Computed values

ordered Mg$_{0.25}$Zn$_{0.75}$O in P2$_1$/m, no. 11, point defect V$_{\mathrm{Zn}}^{×}$ (site 1 of 3), 32 atoms per supercell by HSE06 hybrid DFT => theoretical largest eigenvalue gap in the neighborhood of the Fermi level 2.892 eV, theoretical gap between the highest occupied and lowest unoccupied levels 0.000 eV, net spin magnetisation per cell 2 Bohr magnetons, largest single-site spin moment (m$_{max}$) 0.307 Bohr magnetons [lab value: Mg0.25Zn0.75O (alloy, P63mc): band gap = 3.83 eV (film, optical absorption)]
(1 0 0)-oriented SnS surface in I4/m, no. 87, 16.6-Å-thick slab by rev-vdW-DF2 (remark: doubtful: it includes the strain energy of another functional's geometry) => surface energy γ 0.16 J m⁻²
PtAgCu2 in R-3m, (11-20) surface, 4.1 Å film by r2SCAN meta-GGA => WF 4.60 eV
ZnGeO$_3$ in Pnma, no. 62, point defect Ag$_{\mathrm{Ge}}$, 1 in every 8 substituted by DFT (PBEsol) => energy of substitution 6.36 eV
InRu$_3$V$_2$ in P4/mmm, no. 123, neutral antisite vanadium on the indium sublattice, pure-element reservoirs, 24-atom supercell by MACE-MPA-0 (machine-learned potential) => formation energy 0.25 eV
(11-20)-oriented V$_2$Nb$_2$CN$_3$ surface in P3m1, no. 156, 5.8-Å-thick slab by r2SCAN meta-GGA => surface energy γ 2.64 J m⁻²
TlSe-type In$_{0.5}$Ga$_{0.5}$Se in I4/mcm, no. 140 by HSEsol => mean density of states in a window of roughly ±0.4 eV centred on E$_F$ 0.104 states/eV per atom
(1 0 0)-oriented AlCu$_3$Pt$_4$ surface in C2/m, no. 12, 5.9-Å-thick slab by EAM (force field) => surface energy γ 2.27 J m⁻²
ordered MoS$_{1.5}$Te$_{0.5}$, two-dimensional structure by HSE06 hybrid DFT (remark: doubtful) => IP 6.44 eV
(11-20)-oriented ordered Mg$_{0.4}$Cd$_{0.6}$S$_{0.2}$Te$_{0.8}$ surface in R3m, no. 160, 8.9-Å-thick slab by PET-MAD-S 1.6 (machine-learned potential) => surface energy γ 0.28 J m⁻²
(0001)-oriented Rh$_3$V surface in P6$_3$/mmc, no. 194, 6.4-Å-thick slab by DFT (PBEsol) => WF 5.12 eV
Sc2AsSb in R-3m, Te substituting for Sb, 1 in 7 by DFT-LDA => mean density of states in a window of roughly ±0.4 eV centred on E$_F$ 0.237 states/eV per atom
PdNiSr$_6$Ca$_2$ in Amm2, no. 38 by DFT-LDA => formation energy -0.12 eV/atom
ZnCu$_2$Pt$_6$ in Fmmm, no. 69 by HISS => mean atomic volume 14.2 Å³/atom
(1 1 0)-oriented RhLaBa$_2$O$_6$ surface in Fm-3m, no. 225, 9.0-Å-thick slab by r2SCAN meta-GGA => surface energy γ 1.16 J m⁻²
Zr2RuGa8 in P4/mmm, neutral Zr vacancy, 44-atom cell by r2SCAN meta-GGA => mean density of states in a window of roughly ±0.4 eV centred on E$_F$ 0.339 states/eV per atom
Pu2O2S in P-3m1 by PBEsol+SOC => magnetic moment per atom 1.85 μB per atom
ZrS$_3$ in P2$_1$/m, no. 11 by r2SCAN+D3(BJ) => mean atomic volume 20.8 Å³/atom
CrB4 in Pnnm, (001) surface, 4.2 Å film by r2SCAN+rVV10 => WF 4.90 eV
Al$_6$CuAg in Fm-3m, no. 225, point defect Al$_{\mathrm{Cu}}^{×}$, 32 atoms per supercell by DFT-LDA => mean density of states in a window of roughly ±0.4 eV centred on E$_F$ 0.403 states/eV per atom
AgPdV in C2/c, no. 15 by PBEsol+DMFT => highest long-lived on-site d-electron moment in the paramagnetic (PM) phase 1.152 Bohr magnetons, instantaneous d-shell moment (maximum over sites) 2.333 Bohr magnetons, quasiparticle mass enhancement 1/Z 1.995
4Hb-TaSe$_2$ in P6$_3$/mmc, no. 194, point defect Lu$_{\mathrm{Ta}}$ (site 2 of 2), 1 in every 12 substituted by HSE06+D3(BJ) => mean density of states in a window of roughly ±0.4 eV centred on E$_F$ 0.410 states/eV per atom
(1 1 0)-oriented SbPS$_4$ surface in C222$_1$, no. 20, 10.9-Å-thick slab by HISS+SOC (remark: doubtful: the cells may differ in a second way, such as a distortion that only some of them made, so their differences needn't come from the stated change) => conduction band minimum below the vacuum level 3.87 eV
Co$_2$MnTa in Fm-3m, no. 225 by HISS => magnetic moment per atom 1.50 μB per atom